In experiments on undoped MgMoO4 (C2/m), the band gap is 4.97 eV (single crystal, optical absorption edge). Within evGW0@r2SCAN, a substitutional Pb impurity at the Mo site (Pb_Mo) in wolframite-type magnesium molybdate (substitution level 1/4) is found to have a calculated widest gap in the density of states around E_F of 1.976 eV and a calculated E_gap (HOMO-LUMO) of 1.807 eV.
Bi2AsS(11-20) surface (R-3m) (film thickness 4.0 Å) was studied in DFT-HSE06, where its calculated E_gap equals 0.00 eV.
Neutral Ni on the Ga site (Ni_Ga) in GaNi4Fe3 (I4/mmm) (32-atom supercell, referenced to the pure elements) was studied in PET-OMat-S (machine-learned potential), where its defect formation energy equals 0.39 eV.
Within r2SCAN+rVV10, a neutral Ca vacancy (site 2 of 3) in Ca6Ge2O (P21/c) (36-atom cell, from the pure elements) is found to have a defect formation energy of 1.62 eV.
Ti2NbHfC4 (Cm) was studied in DFT-PBEsol, where its compression modulus equals 273 GPa.
Within PBEsol+DMFT, MoWZrN2(010) surface (Cc) (film thickness 10.4 Å) is found to have a maximum long-time d-shell magnetic moment in the paramagnetic phase of 0.120 Bohr magnetons, a largest instantaneous d-shell magnetic moment of 1.758 Bohr magnetons and a quasi-particle mass in units of the bare band mass of 1.056.
Within SCAN+rVV10, WO3 (tungstic oxide) (R-3c) is found to have a median photon energy hν for optical transitions of 4.163 eV.
In the lab, SrSnO3 (Pnma) shows an optical gap of 3.88 eV (298 K, direct allowed transition, undoped, UV-visible absorption). A substitutional S impurity at the O site (S_O) (5-fold site) in orthorhombic strontium tin oxide (Pnma) (S doping level: 4.17%) was studied in DFT-HSE06, where its calculated widest gap in the density of states around E_F equals 2.964 eV and its calculated E_gap (HOMO-LUMO) equals 2.964 eV.